DFT results

K₂Te in Fm3̄m, biaxially strained by +2% in the (001) plane
functional: PBE
mean electron mass: 0.29 m_e

HfMoN in P3m1
functional: PET-OMat-S (machine-learned potential)
bulk modulus: 217 GPa

Li3In2 in R-3m
functional: r2SCAN
phonon-limited resistivity at 300 K: 12.0 μΩ cm

B₂NP in Amm2, -4.5% uniaxial strain parallel to [100]
functional: PBE+D3(BJ)
bulk modulus: 164 GPa

NbSiC in P4/nmm
functional: PBEsol
lowest optical phonon at the zone centre (negative if imaginary): 128.1 cm⁻¹

Ba₂ZnTeO₆ in Fm3̄m
functional: optB88-vdW
calculated smallest direct gap: 0.761 eV

Bi2O2S in P-3m1
functional: PBEsol
shear modulus (Hill average): 44.07 GPa
Young's modulus (Hill average): 116.2 GPa
elastic constant C11: 153.5 GPa
elastic constant C12: 81.24 GPa
elastic constant C13: 83.03 GPa

WMoCuAl₅ in P4/mmm
functional: MACE-MPA-0 (machine-learned potential)
volume: 14.3 Å³/atom

CaMg₂ in P6₃/mmc
functional: PBEsol
lowest optical phonon at the zone centre (negative if imaginary): 92.61 cm⁻¹

TiTa₂Ru₃ in P4/mmm
functional: PBE
volume: 15.5 Å³/atom

CuAu-ordered InGaP₂, +3% biaxial strain parallel to (001), zero out-of-plane strain
functional: PBEsol
energy relative to the unstrained cell: 18.24 meV/atom
mean in-plane stress, positive in tension: 4.361 GPa

K₄ZnAs₂ in R3̄m, external pressure of 1 GPa
functional: r2SCAN
lattice constant a: 5.625 Å
lattice constant c: 26.47 Å
density: 2.552 g/cm³
mean distance to the nearest neighbour: 2.871 Å
shortest distance from K to its first shell of neighbours: 3.249 Å
longest distance from K to its first shell of neighbours: 3.933 Å
observed: K4ZnAs2 (R-3m) at ambient pressure: a = 5.753, c = 26.866 Å (293 K, diffraction structure refinement)

α-Pt₂Si, biaxially strained by -0.5% in the (001) plane
functional: PBEsol
lattice constant a: 3.910 Å
lattice constant c: 5.978 Å
density: 15.20 g/cm³
mean distance to the nearest neighbour: 2.461 Å
shortest distance from Si to its first shell of neighbours: 2.461 Å
longest distance from Si to its first shell of neighbours: 2.461 Å
observed: unstrained Pt2Si (α, ZrH2 type, I4/mmm): a = 3.933, c = 5.91 Å (at 34 at.% Si), density = 15.196 g/cm³ (at 34 at.% Si, X-ray density)

Pt₂CuAl in P4/mmm
functional: rSCAN
remark: doubtful: it includes the strain energy of another functional's geometry
energy of formation: -0.75 eV/atom

GeSiC₂ in P4̄m2
functional: PBEsol
bulk modulus: 204 GPa

B4 MgSe, biaxially strained by +2% in the (0001) plane
functional: GLLB-SC
calculated smallest direct gap: 4.663 eV
observed: unstrained MgSe (zinc blende, F-43m): band gap = 4.05 eV (300 K)